formula, symmetry, system, functional, remark, result, measured
Cd2HgZnS4, "R3m, #160", -, GW (G₀W₀@r2SCAN), -, calculated VBM–CBM gap 1.49 eV, -
Ga5PAs3Sb, "R3m, #160", [11-20] axis strained uniaxially by +2.25%, PET-OMat-S (machine-learned potential), -, strain energy 3.324 meV/atom; applied uniaxial stress (σ > 0 for tension) 1.909 GPa, -
Ba3In4O9, "R-3, #148", -, mTASK, -, calculated VBM–CBM gap 3.19 eV, -
SrZrF6, Cmme, on the lattice of BaZrF6, DD-RSH-CAM, -, calculated minimum direct energy gap 12.55 eV, -
NaIrS2, "P6_3/mmc, #194", -, r²SCAN, -, ρ 6.405 g/cm^3; average nearest-neighbour interatomic distance 2.527 Å; lattice constant a 3.642 Å; unit cell dimension c 12.61 Å; average of the 6 shortest interatomic distances from the Na site 2.892 Å, -
CsRb3K2As2, "P3m1, #156", at p = 2 GPa, WC, doubtful: the gap is so narrow that the bands may be crossed or inverted, calculated minimum direct energy gap 0.320 eV, -
MoPt2-type VPt2, -, "(010) biaxial strain, ε = -1.5%", HSEsol, -, mean atomic volume 13.7 A^3/atom, unstrained VPt2 (Immm): volume = 14.39 Å³/atom (diffraction)
Cu2GeTe3, "Imm2, #44", -, r²SCAN, -, mean atomic volume 26.8 A^3/atom, -